DFT results

SmNbO4 in C2/c; HSE06+D3 (remark: 4f levels left out); theoretical least direct gap 5.44 eV [experiment: band gap = 4.95 eV (monoclinic fergusonite, powder, UV-vis diffuse reflectance)]
cubic KMnF₃; vdW-DF3-opt2; theoretical least direct gap 2.51 eV